Computed values

crystal  space group  case  lab value  method  remark  result
orthorhombic K2Au4CdS4  Ibam, #72  +0.5% biaxial strain in the (010) plane  unstrained K2Au4CdS4 (Ibam): volume = 24.60 Å³/atom (diffraction)  PET-MAD-S 1.6 (machine-learned potential)  -  volume per atom 25.2 Å³/atom
hexagonal RbF  P63/mmc, #194  -  -  RPBE  -  ΔE (vs. Pm-3m phase) -106.1 meV per atom
trigonal PbGeMoO6  P312, #149  -  -  DFT (r2SCAN)  -  harmonic mean of the directional hole effective masses 0.655 m0
monoclinic PtCoNi2Ge2Si2  Pm, #6  -1.5% biaxial strain in the (010) plane  -  PET-OMat-S (machine-learned potential)  -  volume per atom 13.5 Å³/atom
orthorhombic GaAl4Sb5  Imm2, #44  -  -  DFT (LDA)  -  crystallographic density Dx 4.565 g cm⁻³; mean nearest-neighbour (NN) spacing 2.643 Å; unit-cell parameter a 4.330 Å; b 21.63 Å; length of lattice vector c 6.109 Å; mean bond length between the Sb site and its 4 nearest neighbours 2.649 Å
monoclinic MoSnSe4  P2/m, #10  -  -  SCAN  doubtful: it includes the strain energy of another functional's geometry  ΔEf -0.29 eV per atom
β-Li3Sb  -  +2.4% biaxial strain in the (111) plane  Li3Sb (Fm-3m): smallest direct gap = 3.1 eV (film, optical)  DFT-PBEsol  -  calculated min. direct gap 1.987 eV
chalcopyrite ZnSiP2  I-42d  -  smallest direct gap = 2.96 eV (298 K)  DFT (r2SCAN)  -  calculated min. direct gap 1.567 eV
Al2TeS  Fmmm  -  -  PET-MAD-S 1.6 (machine-learned potential)  -  volume per atom 25.1 Å³/atom
trigonal NiTeSe  P3m1, #156  +1% uniaxial strain along [0001]  -  DFT-PBE  -  volume per atom 21.4 Å³/atom
delafossite PdCoO2  -  +2.4% uniaxial strain along [11-20]  unstrained PdCoO2 (delafossite, R-3m): band gap = 0 eV (metallic, no gap)  PW91  -  calculated Eg 0.00 eV
hexagonal AgCuAl2  P-6m2, #187  -1% biaxial strain in the (0001) plane  -  DFT-PBE  -  volume per atom 15.3 Å³/atom